r2SCAN+D3(BJ) predicts that monoclinic Mo4S3Se4Te in Cm (uniaxial strain ∥ [010]: +1.6%, transverse dimensions constant) has a calculated smallest direct gap of 1.046 eV.
HSEsol gives NaSrIn3P4 in P-43m a calculated smallest direct gap of 0.805 eV.
RPBE predicts that trigonal In2GaBN4 in P3m1 has a calculated smallest direct gap of 0.281 eV.
PBEsol gives R-Nb2O5 in C2/m (+1% uniaxial strain along [010]) a calculated smallest direct gap of 2.897 eV. Experimentally, unstrained Nb2O5 (orthorhombic, Pbam) has a band gap of 3.5 eV.
HSE06 predicts that SC16 AlAs has a calculated smallest direct gap of 0.989 eV. As measured, AlAs (F-43m) has a smallest direct gap of 3.0 eV (300 K).
HSEsol gives 1T-SnSe2 a calculated smallest direct gap of 1.465 eV. Measurements on it find a smallest direct gap of 1.62 eV (CdI2 type (C6), direct transition, optical absorption).
GW (G0W0@PBE) predicts that rock-salt ZnO in Fm-3m (under biaxial strain of -3% in the (110) plane) has a calculated smallest direct gap of 2.959 eV. Measurements on unstrained ZnO (P63mc) find a band gap of 3.37 eV (300 K).
LDA gives monoclinic ZrCl4 in P2/c (+1.2% [001]/[010] shear strain) a calculated smallest direct gap of 3.255 eV.
LAK gives Cd2GeSiO6 in R3 a calculated smallest direct gap of 3.098 eV.
SCAN gives cubic Ca2TiPbO6 in Fm-3m a calculated smallest direct gap of 2.432 eV.
GW (G0W0@PBEsol) predicts that rhombohedral MgBr2 in R-3m has a calculated smallest direct gap of 6.501 eV. Experimentally, MgBr2 (P-3m1) has a band gap of 8.2 eV.
HSE06@PBE gives AlIn3P4 in P-43m a calculated smallest direct gap of 1.986 eV. When AlIn3P4 (alloy, P63mc) is measured, the band gap is 2.05 eV (nanostructure, 300 K, cathodoluminescence).
GW (G0W0@PBE) predicts that cubic K3Bi in Fm-3m has a calculated smallest direct gap of 0.670 eV.
HSE06 gives orthorhombic SiSe2 a calculated smallest direct gap of 2.696 eV.
HSE03 predicts that rhombohedral Zn3GeO4 in R3m (under biaxial strain of +1.5% in the (0001) plane) has a calculated smallest direct gap of 1.701 eV.
HSE06@PBE gives rhombohedral GeZrO4 in R-3m a calculated smallest direct gap of 3.641 eV.
PBEsol predicts that monoclinic PbCd5S3Se3 in Cm (+1.5% [100]/[010] shear strain) has a calculated smallest direct gap of 1.149 eV.
PBEsol predicts that Zn2In2O5 in P63/mmc (+2% biaxial strain in the (0001) plane) has a calculated smallest direct gap of 0.739 eV.
r²SCAN predicts that cubic double perovskite Ba2AgO6I (under 3 GPa pressure) has a calculated smallest direct gap of 0.177 eV.
PBE0@PBE predicts that hexagonal ordered W0.5Mo0.5S2 in P-6m2 (-2% uniaxial deformation along [1-100]) has a calculated smallest direct gap of 3.026 eV. Measurements on unstrained W0.5Mo0.5S2 (alloy, 2H, P63/mmc) find a smallest direct gap of 1.94 eV (80 K, reflectance spectroscopy).
PBE0@PBE gives orthorhombic HfWO5 in Pmn2_1 (+1% biaxial strain in (010), no Poisson relaxation) a calculated smallest direct gap of 3.087 eV.
PBE gives trigonal Sn3N4 in P31c a calculated smallest direct gap of 0.357 eV. Measurements on Sn3N4 (γ, spinel, Fd-3m) find a band gap of 1.55 eV.
PBE0@PBE predicts that trigonal Ga6PAs5 in P3m1 (under biaxial strain of -1.2% in the (10-10) plane) has a calculated smallest direct gap of 1.929 eV.
GW (G0W0@PBE) gives rhombohedral Pb2ZrTiO6 in R3m a calculated smallest direct gap of 3.918 eV.
HSE06 gives Hf3TiO8 in Cmmm a calculated smallest direct gap of 3.283 eV.
LDA (VWN) predicts that InGaTe2 in P-6m2 (remark: doubtful: the gap is so narrow that the bands may be crossed or inverted) has a calculated smallest direct gap of 0.145 eV.
HSE06@PBE predicts that tetragonal CsKY2Cd2N4 in I-42m has a calculated smallest direct gap of 2.065 eV.
HSE06@PBE gives Pb2GaSbO6 in P4/mmm (+2.25% uniaxial strain along [110]) a calculated smallest direct gap of 1.724 eV.
HSE06@PBE gives orthorhombic Na6Cl5I in Cmmm (under biaxial strain of +1% in the (001) plane) a calculated smallest direct gap of 5.643 eV.
LDA gives monoclinic ordered Sn0.25Ge0.75O2 in C2/m (+1% uniaxial deformation along [001]) a calculated smallest direct gap of 1.470 eV.
PBE predicts that tetragonal ScGaAl2N4 in P-42m (+2.25% [001]/[100] shear strain) has a calculated smallest direct gap of 3.360 eV.
HSE06 predicts that scheelite LaNbO4 (under biaxial strain of +1.5% in the (001) plane) has a calculated smallest direct gap of 5.708 eV. When unstrained LaNbO4 (monoclinic fergusonite, C2/c) is measured, the band gap is 4.35 eV (powder, UV-vis diffuse reflectance).